Calculated properties

[r2SCAN meta-GGA] LiHfPtAl [F-43m]: mean lattice thermal conductivity at 300 K = 18.65 W/(m K), mean lattice thermal conductivity at 300 K with a single isotope of each element = 19.08 W/(m K)
[PET-OMat-S (machine-learned potential)] 8H-silicon carbide: mean lattice thermal conductivity at 300 K = 309.9 W/(m K), lattice thermal conductivity across the c axis at 300 K = 349.4 W/(m K), lattice thermal conductivity along the c axis at 300 K = 231.0 W/(m K), mean lattice thermal conductivity at 300 K with a single isotope of each element = 348.0 W/(m K) [observed: SiC (6H, P63mc): thermal conductivity = 4.9 W/(cm K) (single crystal, in the basal plane, 300 K, n-type, N impurity 1e17 per cm3, longitudinal heat flow), thermal conductivity = 273 W/(m K) (single crystal, along c, 300 K, semi-insulating); SiC (phase not stated): thermal conductivity = 4.9 W/(cm K) (300 K)]
[rev-vdW-DF2] Ca2SCl2 [P-3m1] (remark: doubtful): mean lattice thermal conductivity at 300 K = 5.306 W/(m K), lattice thermal conductivity along the c axis at 300 K = 1.466 W/(m K), mean lattice thermal conductivity at 300 K with a single isotope of each element = 5.411 W/(m K)
[r2SCAN meta-GGA] Mg3ZnO4 [Pmm2]: mean lattice thermal conductivity at 300 K = 28.17 W/(m K), mean lattice thermal conductivity at 300 K with a single isotope of each element = 29.13 W/(m K)
[PET-MAD-S 1.6 (machine-learned potential)] Ga2AlBP4 [R3m]: mean lattice thermal conductivity at 300 K = 24.84 W/(m K), lattice thermal conductivity across the c axis at 300 K = 27.75 W/(m K), lattice thermal conductivity along the c axis at 300 K = 19.03 W/(m K), mean lattice thermal conductivity at 300 K with a single isotope of each element = 25.58 W/(m K)
[PET-OMat-S (machine-learned potential)] Mg2CdO3 [P-3m1], at 6 GPa: mean lattice thermal conductivity at 300 K = 10.28 W/(m K), lattice thermal conductivity across the c axis at 300 K = 11.42 W/(m K), lattice thermal conductivity along the c axis at 300 K = 8.009 W/(m K), mean lattice thermal conductivity at 300 K with a single isotope of each element = 10.64 W/(m K)
[r2SCAN meta-GGA] SnSiO4 [Cmmm], +2% uniaxial strain along [001] (remark: doubtful: two programs disagree under PBEsol): mean lattice thermal conductivity at 300 K = 18.43 W/(m K)
[DFT (PBEsol)] β-magnesium silicide: mean lattice thermal conductivity at 300 K = 11.08 W/(m K), mean lattice thermal conductivity at 300 K with a single isotope of each element = 11.81 W/(m K) [observed: thermal conductivity = 7.91 W/(m K)]
[PET-MAD-S 1.6 (machine-learned potential)] GeSi5C6 [P31m]: mean lattice thermal conductivity at 300 K = 205.6 W/(m K), lattice thermal conductivity across the c axis at 300 K = 202.4 W/(m K), lattice thermal conductivity along the c axis at 300 K = 212.1 W/(m K), mean lattice thermal conductivity at 300 K with a single isotope of each element = 242.5 W/(m K)
[PET-MAD-S 1.6 (machine-learned potential)] MgZn2O3 [I4/mmm], at 6 GPa: mean lattice thermal conductivity at 300 K = 18.97 W/(m K), lattice thermal conductivity across the c axis at 300 K = 20.62 W/(m K), mean lattice thermal conductivity at 300 K with a single isotope of each element = 19.42 W/(m K)
[PET-OMAD-S (machine-learned potential)] Ge2Si3 [R-3m]: mean lattice thermal conductivity at 300 K = 55.77 W/(m K), lattice thermal conductivity across the c axis at 300 K = 63.68 W/(m K), lattice thermal conductivity along the c axis at 300 K = 39.94 W/(m K), mean lattice thermal conductivity at 300 K with a single isotope of each element = 64.84 W/(m K)
[DFT (PBEsol)] yttrium orthovanadate (YVO4) [I41/amd]: mean lattice thermal conductivity at 300 K = 8.569 W/(m K), lattice thermal conductivity across the c axis at 300 K = 7.538 W/(m K), lattice thermal conductivity along the c axis at 300 K = 10.63 W/(m K), mean lattice thermal conductivity at 300 K with a single isotope of each element = 8.577 W/(m K) [observed: thermal conductivity = 7 W/(m K) (single crystal, along a, undoped, approximate literature average), thermal conductivity = 8.9 W/(m K) (in the basal plane, 295 K, quasi-one-dimensional flash method), thermal conductivity = 9.5 W/(m K) (single crystal, along c, undoped, approximate literature average)]
[PET-OMat-S (machine-learned potential)] Mg6ZnO7 [R-3m], at 2 GPa: mean lattice thermal conductivity at 300 K = 13.02 W/(m K), lattice thermal conductivity across the c axis at 300 K = 15.30 W/(m K), lattice thermal conductivity along the c axis at 300 K = 8.448 W/(m K), mean lattice thermal conductivity at 300 K with a single isotope of each element = 13.70 W/(m K)
[PET-MAD-S 1.6 (machine-learned potential)] LaSF [P4/nmm]: mean lattice thermal conductivity at 300 K = 5.012 W/(m K), lattice thermal conductivity across the c axis at 300 K = 5.318 W/(m K), lattice thermal conductivity along the c axis at 300 K = 4.400 W/(m K), mean lattice thermal conductivity at 300 K with a single isotope of each element = 5.019 W/(m K)
[PET-MAD-S 1.6 (machine-learned potential)] ScAlCO [P63mc]: mean lattice thermal conductivity at 300 K = 25.16 W/(m K), lattice thermal conductivity across the c axis at 300 K = 26.82 W/(m K), lattice thermal conductivity along the c axis at 300 K = 21.85 W/(m K), mean lattice thermal conductivity at 300 K with a single isotope of each element = 25.18 W/(m K)
[DFT (PBEsol)] GaAl4N5 [I4/m], at 16 GPa (remark: doubtful: two programs disagree under PBEsol): mean lattice thermal conductivity at 300 K = 47.30 W/(m K), lattice thermal conductivity along the c axis at 300 K = 47.77 W/(m K), mean lattice thermal conductivity at 300 K with a single isotope of each element = 47.78 W/(m K)